Calculations on TiSnS₂Se₂ (space group C2/m, no. 12) (+2% [010] uniaxial strain) with PBE+D3(BJ) yield a volume of 22.3 Å³/atom.

With DFT (PBEsol), we obtain for Hf₂TiNbN₄ (space group Pmmm, no. 47) an E_f of -1.77 eV per atom.

With PBE+D3(BJ), we obtain for β-indium monoselenide (P = 2 GPa) a unit-cell parameter a of 3.955 Å, a c-axis length of 16.27 Å, a crystallographic density D_x of 5.839 g/cc, a mean nearest-neighbour distance of 2.631 Å, a minimum distance from Se to its nearest neighbors of 2.631 Å and a longest Se bond length in the first coordination shell of 2.631 Å. When InSe (hexagonal, P63/mmc) at ambient pressure is measured, the density is 5.55 g/cm³. When InSe (β, P63/mmc) at ambient pressure is measured, a = 4, c = 16.62 Å (exfoliated flakes, X-ray diffraction).

Calculations on a 2D form of HfSnS₂Se₂ with DFT-LDA yield an E_f of -0.88 eV per atom.

With SevenNet-0 (machine-learned potential), we obtain for ferrous oxide (space group Fm3̄m, no. 225) (+0.5% (001) biaxial strain) a volume of 10.5 Å³/atom. In the lab, unstrained FeO (Fm-3m) shows a volume of 10.12 Å³/atom (298 K, diffraction).

Calculations on CuSnO₂ (space group P4/nmm, no. 129) (using the CdSnO₂ cell parameters) with rev-vdW-DF2 yield a density of states N(E) averaged over approximately E_F ± 0.2 eV of 0.545 states/eV per atom.

Calculations on rock-salt CaS (space group Fm-3m) with GW (G₀W₀@PBE) yield a calculated minimum direct energy gap of 5.066 eV. As measured, CaS (Fm-3m) has a smallest direct gap of 5.3 eV.

Calculations on MnAu (space group Pm3̄m, no. 221) (-0.5% [001] uniaxial strain) with DFT-LDA yield a net magnetic moment μ of 0.00 Bohr magnetons per atom.